| compound | space group | system | theory | remark | average volume per atom [Å^3/atom] | lab value |
|---|---|---|---|---|---|---|
| orthorhombic Sn2MgO3 | Cmme | - | DFT-LDA | - | 16.9 | - |
| stannite Cu2MnSnS4 | - | - | DFT (PBE) | - | 20.7 | - |
| orthorhombic ordered Ta0.5Nb0.5O2 | Cmmm | pressurized to 12 GPa | SevenNet-0 (machine-learned potential) | - | 11.5 | - |
| Th2SbO2I | P4mm | - | DFT (PBEsol) | - | 21.4 | - |
| tetragonal VW4Si10 | I4/mmm | - | DFT (PBE) | - | 13.5 | - |
| monoclinic NbMoAs4 | Cm | +1.2% [010] uniaxial strain | DFT (PBE) | - | 17.9 | - |
| Nb2O5 | Cmmm | - | PET-OMAD-S (machine-learned potential) | - | 13.8 | Nb2O5 (C2/c): volume = 11.91 Å³/atom (diffraction) |
| rhombohedral Zn3InScO6 | R3m | - | r2SCAN meta-GGA | - | 12.4 | - |
| tetragonal SrHfZn2 | P4/mmm | +1% [001] uniaxial strain | DFT (PBEsol) | - | 21.2 | - |
| hexagonal MoN | P6_3/mmc | biaxially strained by +0.8% in the (10-10) plane | PET-OMat-S (machine-learned potential) | - | 10.2 | unstrained MoN (P63mc): volume = 10.01 Å³/atom (diffraction) |
| tetragonal Pb2SnTiO6 | P4/mmm | - | PET-MAD-S 1.6 (machine-learned potential) | - | 12.9 | - |
| cubic ThNi2 | Fd-3m | - | AM05 | - | 15.6 | ThNi2 (P6/mmm): volume = 17.34 Å³/atom (diffraction) |
| tetragonal BaMn2Bi2 | I4/mmm | - | SevenNet-l3i5 (machine-learned potential) | - | 29.4 | - |
| half-Heusler MgAuSn | - | pressurized to 6 GPa | PET-MAD-S 1.6 (machine-learned potential) | - | 20.7 | MgAuSn (F-43m) at ambient pressure: volume = 21.95 Å³/atom (diffraction) |
| monoclinic ordered Ti0.5Zr0.5Te2 | P2/m | -1.2% [010] uniaxial strain | rev-vdW-DF2 | - | 28.0 | - |
| monoclinic Fe3CoPd8 | P2/m | - | DFT-LDA | - | 13.3 | - |
| monoclinic PtPd2Ni3Si3 | Pm | biaxially strained by +2% in the (001) plane | MACE-MPA-0 (machine-learned potential) | - | 13.3 | - |
| cubic LiAlFe4Se8 | F-43m | - | DFT (PBEsol) | - | 18.2 | - |
| orthorhombic Na5MnO4 | Pmn2_1 | spin-paired calculation | DFT (PBE) | - | 13.9 | - |
| trigonal ordered WS0.25Se1.75 | P3m1 | -3% [11-20] uniaxial strain | GFN1-xTB (tight binding) | - | 18.1 | - |
| trigonal Al3P2As | P-3m1 | biaxially strained by +2% in the (0001) plane | MACE-MPA-0 (machine-learned potential) | - | 17.2 | - |
| tetragonal Ba3Zr2TiO9 | P4/mmm | - | DFT (PBEsol) | - | 14.0 | - |
| tetragonal NaCuSe | P4/nmm | - | revPBE | - | 20.3 | volume = 19.11 Å³/atom (diffraction) |
| galena (PbS) | Fm-3m | biaxially strained by +1.5% in the (001) plane | r2SCAN meta-GGA | - | 27.3 | unstrained PbS (Fm-3m): volume = 26.06 Å³/atom (250 K, diffraction) |
| rock-salt LiI | - | - | r2SCAN meta-GGA | doubtful | 26.9 | volume = 27.00 Å³/atom (diffraction) |
| orthorhombic HfWO5 | Pmn2_1 | - | r2SCAN meta-GGA | - | 14.2 | - |
| monoclinic ordered Ta0.75Nb0.25N | Cm | - | r2SCAN meta-GGA | - | 10.7 | - |
| hexagonal ordered Si0.5Ge0.5 | P6_3/mmc | - | rSCAN | - | 17.8 | - |
| hexagonal AuCuGa2O4 | P-6m2 | pressurized to 9 GPa | r2SCAN meta-GGA | - | 11.0 | - |
| cubic Ag | Fm-3m | - | DFT (PBE) | - | 17.8 | volume = 17.06 Å³/atom (diffraction) |
| orthorhombic TiSiO4 | Cmmm | - | r2SCAN meta-GGA | - | 9.1 | - |
| Zr2CoRuNi2Si4 | C222 | - | PET-OMat-S (machine-learned potential) | - | 14.2 | - |